r2SCAN meta-GGA run on Nb₁₀CrRe in I4/mmm, tetragonal finished: density of states within about 0.4 eV of the Fermi energy = 1.067 states/eV per atom
DFT (PBEsol) run on Zr₂AgCd in P4/mmm, tetragonal, with the lattice vectors of Zr₂AgZn (remark: doubtful) finished: density of states within about 0.2 eV of the Fermi energy = 1.024 states/eV per atom
optB88-vdW run on CuAuSn in I4/mmm, +3% uniaxial strain along [110] finished: cell volume per atom = 19.3 Å^3/atom
OFR2 run on rock-salt indium(III) arsenide, -3% [110] uniaxial strain finished: density of states within about 0.2 eV of the Fermi energy = 0.542 states/eV per atom, ⟨v_F⟩ = 7.913 10⁵ m/s, σ (uniaxial, tension positive) = -2.624 GPa
DFT (PBEsol) run on Hg₅Se₄Te in R3m, rhombohedral finished: E_form = -0.19 eV atom⁻¹
HISS run on AgSbF₆ (silver hexafluoroantimonate(V)) in R3̄, rhombohedral, pressurized to 3 GPa finished: lowest ω_opt(Γ) (< 0 if imaginary) = 84.50 1/cm
WC run on Cs₂KAg₃C₆ in C2/m, monoclinic (remark: doubtful: it includes the strain energy of another functional's geometry) finished: enthalpy of mixing ΔH_mix from the P4/mmm end members CsAgC₂ and KAgC₂ = 8.782 meV/atom
HSE06 hybrid DFT run on indium vanadate-V, +3% (001) biaxial strain finished: calculated minimum direct band gap = 3.018 eV
CHGNet 0.3.0 (machine-learned potential) run on C40 VSi2 in P6222, -2.4% uniaxial strain along [11-20] (remark: without LO-TO splitting) finished: highest optical phonon frequency at Γ = 317 1/cm
r2SCAN meta-GGA run on NiZnGe in Imma, orthorhombic finished: cell volume per atom = 14.8 Å^3/atom
r2SCAN meta-GGA run on ScZn₂ in Fd3̄m, cubic finished: E_form = -0.40 eV atom⁻¹
r²SCAN+rVV10 run on Pb₄S₂SeTe in I4̄m2, tetragonal, pressurized to 1.5 GPa finished: calculated minimum direct band gap = 0.219 eV
PBEsol+DMFT run on MnPt8 in I4/mmm finished: long-time d-shell moment in the paramagnet (maximum over sites) = 3.955 μB, largest equal-time local magnetic moment of any d shell = 4.060 μB
PBEsol on HSE06 bands + spin-orbit coupling run on GeSi₃ in R3m, rhombohedral, -0.8% (0001) biaxial strain finished: one-third of the trace of the electron mobility tensor at 300 K = 995.1 cm² V⁻¹ s⁻¹, average in-plane electron mobility at 300 K (strain plane) = 926.7 cm² V⁻¹ s⁻¹, electron mobility μ_e normal to the strain plane at 300 K = 1132 cm² V⁻¹ s⁻¹
DFT (PBEsol) run on BaAuPb₃ in I4mm, tetragonal finished: E_form = -0.39 eV atom⁻¹
r²SCAN+rVV10 run on Pb₂SiGe₃ in P3m1, trigonal finished: density of states within about 0.4 eV of the Fermi energy = 0.133 states/eV per atom
DFT (PBEsol) run on Mg₂Hg₅Te₇ in R3m, rhombohedral (remark: without LO-TO splitting) finished: highest optical phonon frequency at Γ = 263 1/cm
r2SCAN meta-GGA run on Ba₂MgSbO₆ in Fm3̄m, cubic (remark: doubtful) finished: λ = 0.141, electron mean free path λ (300 K) = 4.951 nm
PET-MAD-S 1.6 (machine-learned potential) run on Ag₂ScInS₄ in I4̄, tetragonal finished: shear modulus (VRH average) = 9.47 GPa, VRH Young's modulus = 26.83 GPa, highest zone-center phonon frequency of the computed cell = 341.1 1/cm, enthalpy of mixing ΔH_mix from the I4̄2d end members AgInS₂ and AgScS₂ = 2.808 meV/atom, isotropic Poisson ratio (VRH) = 0.417, longitudinal wave velocity of the polycrystalline aggregate = 3.949 km/s
HSE06 hybrid DFT run on PbSi₂CGe₂ in P3m1, trigonal (remark: without LO-TO splitting) finished: highest optical phonon frequency at Γ = 748 1/cm
SevenNet-0 (machine-learned potential) run on MgGa₂O₄ (magnesium gallate) in Cmcm, orthorhombic finished: E_form = -2.07 eV atom⁻¹
DFT-LDA run on B2 cobalt monosilicide, -0.75% (001) biaxial strain finished: calculated band gap = 0.00 eV
DFT (PBEsol) run on ZnSiN₂ (zinc silicon nitride) in I4̄2d, tetragonal finished: cell volume per atom = 10.2 Å^3/atom
r2SCAN meta-GGA run on hexagonal gallium sesquisulfide, +2% (0001) biaxial strain, out-of-plane dimension fixed (remark: without LO-TO splitting) finished: highest optical phonon frequency at Γ = 401 1/cm [lab value: unstrained Ga2S3 (Cc): highest zone-centre phonon 411 cm⁻¹ (powder, infrared spectroscopy)]
SevenNet-l3i5 (machine-learned potential) run on ZrSe₂ (zirconium diselenide) in Pnma, orthorhombic finished: cell volume per atom = 21.4 Å^3/atom
DFT (PBEsol) run on RaSrSTe in R3m, rhombohedral finished: ε_s = 13.3
HISS run on CaAg₃Ga₂ in Cmmm, orthorhombic, +2% (001) biaxial strain finished: density of states within about 0.2 eV of the Fermi energy = 0.269 states/eV per atom, average in-plane stress (σ_xx + σ_yy)/2 (tensile > 0) = 2.432 GPa
r²SCAN+rVV10 run on TiSnS₃Te in P3m1, trigonal finished: cell volume per atom = 23.3 Å^3/atom
DFT-LDA run on KCa2InCl6 in R3, on the lattice of KCa2InBr6 finished: calculated minimum direct band gap = 3.808 eV
r2SCAN meta-GGA run on Mg₂Zn₂STe₂Se in Pm, monoclinic, with the lattice vectors of Cd₂Zn₂STe₂Se finished: lowest ω_opt(Γ) (< 0 if imaginary) = 46.43 1/cm
DFT (PBEsol) run on Nb6Cu3Ag in Amm2 (remark: doubtful: it relaxed to a cell whose proportions differ from the given one's by over 8%) finished: longitudinal wave velocity of the polycrystalline aggregate = 5.365 km/s, transverse sound velocity v_t of the polycrystalline aggregate = 2.664 km/s, θ_D^el = 354.7 K
HSE06 hybrid DFT run on tetragonal yttrium niobate in I4₁/a, tetragonal, +0.8% (001) biaxial strain finished: calculated minimum direct band gap = 5.590 eV [lab value: unstrained YNbO4 (monoclinic fergusonite, C2/c): band gap 4.55 eV (powder, UV-vis diffuse reflectance)]